DFT results

CrMoN₂ (P3m1, no. 156) (2 + 2 superlattice) was studied in SevenNet-0 (machine-learned potential), where its G_Hill equals 65.75 GPa, its Young's modulus E in the Hill approximation equals 184.2 GPa and its max. Γ phonon freq. (computed cell) equals 632.6 cm⁻¹. MgZnSnSiO6 (R3) (1 + 1 superlattice) was studied in rigid-ion Morse (force field), where its G_Hill equals 95.48 GPa, its Young's modulus E in the Hill approximation equals 249.2 GPa, its elastic constant C11 equals 364.3 GPa, its elastic constant C12 equals 143.4 GPa, its elastic constant C13 equals 134.4 GPa and its elastic constant C33 equals 361.1 GPa. Mg2ZnCdTe4 (P-4m2) (1 + 1 superlattice) was studied in PET-MAD-S 1.6+D3(BJ) (machine-learned potential), where its G_Hill equals 15.26 GPa, its Young's modulus E in the Hill approximation equals 40.64 GPa, its elastic constant C11 equals 65.63 GPa, its elastic constant C12 equals 20.48 GPa, its elastic constant C13 equals 33.94 GPa and its elastic constant C33 equals 54.87 GPa. Sc₂PBi (R3̄m, no. 166) was studied in PET-OMat-S (machine-learned potential), where its G_Hill equals 23.70 GPa, its Young's modulus E in the Hill approximation equals 64.22 GPa, its elastic constant C11 equals 101.0 GPa, its elastic constant C12 equals 57.18 GPa, its elastic constant C13 equals 61.64 GPa and its elastic constant C33 equals 101.5 GPa. Within PET-OMat-S (machine-learned potential), Fe₂CoNiB₄ (Pmm2, no. 25) (1 + 1 superlattice) is found to have a G_Hill of 141.6 GPa and a Young's modulus E in the Hill approximation of 361.5 GPa. Cd₄BiAsCl₂ (P3m1, no. 156) (1 + 1 superlattice) was studied in PET-MAD-S 1.6 (machine-learned potential), where its G_Hill equals 5.49 GPa, its Young's modulus E in the Hill approximation equals 15.44 GPa, its elastic constant C11 equals 44.93 GPa, its elastic constant C12 equals 37.52 GPa, its elastic constant C13 equals 21.60 GPa and its elastic constant C33 equals 24.78 GPa. Within SevenNet-0 (machine-learned potential), CoAgCu₂ (I4/mmm, no. 139) (remark: not the ground state; doubtful: it relaxed to a cell whose proportions differ from the given one's by over 8%) is found to have a G_Hill of 18.94 GPa, a Young's modulus E in the Hill approximation of 54.14 GPa, an elastic constant C11 of 167.9 GPa, an elastic constant C12 of 94.52 GPa, an elastic constant C13 of 125.7 GPa and an elastic constant C33 of 125.9 GPa. ScInB₂O₆ (R32, no. 155) (2 + 2 superlattice) was studied in MACE-MPA-0 (machine-learned potential), where its G_Hill equals 72.14 GPa, its Young's modulus E in the Hill approximation equals 186.4 GPa, its Poisson's ratio from the Hill-averaged bulk and shear moduli equals 0.292, its longitudinal sound velocity v_l (polycrystalline) equals 7.520 km/s, its aggregate shear-wave velocity V_S equals 4.074 km/s and its Θ_D (elastic) equals 616.2 K. Within GGA-PBE, Ga₂AlInSb₄ (Pmm2, no. 25) (1 + 1 superlattice) (remark: doubtful) is found to have a G_Hill of 21.83 GPa, a Young's modulus E in the Hill approximation of 56.08 GPa, a Poisson's ratio from the Hill-averaged bulk and shear moduli of 0.285, a Vickers hardness (empirical model) of 3.296 GPa, a longitudinal sound velocity v_l (polycrystalline) of 3.795 km/s and an aggregate shear-wave velocity V_S of 2.082 km/s. La₂Pt₂SiGe (Pmm2, no. 25) (2 + 2 superlattice) was studied in PET-OMat-S (machine-learned potential), where its G_Hill equals 22.57 GPa, its Young's modulus E in the Hill approximation equals 62.93 GPa, its Poisson's ratio from the Hill-averaged bulk and shear moduli equals 0.394, its longitudinal sound velocity v_l (polycrystalline) equals 3.727 km/s, its aggregate shear-wave velocity V_S equals 1.559 km/s and its Θ_D (elastic) equals 184.8 K. calcium dihydride (Fm3̄m, no. 225) was studied in GGA-PBEsol (remark: doubtful), where its G_Hill equals 32.47 GPa, its Young's modulus E in the Hill approximation equals 78.98 GPa, its elastic constant C11 equals 94.03 GPa, its elastic constant C12 equals 22.55 GPa, its elastic constant C44 equals 30.46 GPa and its Poisson's ratio from the Hill-averaged bulk and shear moduli equals 0.216. PtPdGe₂ (Pmn2₁, no. 31) was studied in SevenNet-l3i5 (machine-learned potential), where its G_Hill equals 24.76 GPa, its Young's modulus E in the Hill approximation equals 69.53 GPa and its max. Γ phonon freq. (computed cell) equals 210.5 cm⁻¹. MoWRu4Co2 (P-6m2) (1 + 1 superlattice) was studied in MACE-MPA-0 (machine-learned potential), where its G_Hill equals 107.7 GPa, its Young's modulus E in the Hill approximation equals 287.8 GPa, its elastic constant C11 equals 431.0 GPa, its elastic constant C12 equals 211.3 GPa, its elastic constant C13 equals 212.4 GPa and its elastic constant C33 equals 510.2 GPa. In the lab, HfN (Fm-3m) shows a shear modulus of 202 GPa (cubic), a Young's modulus of 498 GPa (rock salt, orientation average from single-crystal elastic constants), a C11 of 679 GPa (295 K, neutron scattering), a C12 of 119 GPa (rock salt), a C44 of 150 GPa (295 K, neutron scattering) and a Poisson's ratio of 0.25 (cubic). Within SevenNet-l3i5 (machine-learned potential), rock-salt HfN (Fm-3m) is found to have a G_Hill of 117.9 GPa, a Young's modulus E in the Hill approximation of 307.2 GPa, an elastic constant C11 of 487.9 GPa, an elastic constant C12 of 145.3 GPa, an elastic constant C44 of 91.47 GPa and a Poisson's ratio from the Hill-averaged bulk and shear moduli of 0.303. Within PET-OMat-S (machine-learned potential), Hf₂Zr₂CN₃ (C2/m, no. 12) (2 + 2 superlattice) is found to have a G_Hill of 145.4 GPa, a Young's modulus E in the Hill approximation of 362.6 GPa, a max. Γ phonon freq. (computed cell) of 607.2 cm⁻¹, a Poisson's ratio from the Hill-averaged bulk and shear moduli of 0.247, a longitudinal sound velocity v_l (polycrystalline) of 6.527 km/s and an aggregate shear-wave velocity V_S of 3.784 km/s. CoNiSi₂Ge₂ (P4mm, no. 99) (1 + 1 superlattice) was studied in PET-OMat-S (machine-learned potential), where its G_Hill equals 38.38 GPa, its Young's modulus E in the Hill approximation equals 104.9 GPa and its max. Γ phonon freq. (computed cell) equals 327.7 cm⁻¹.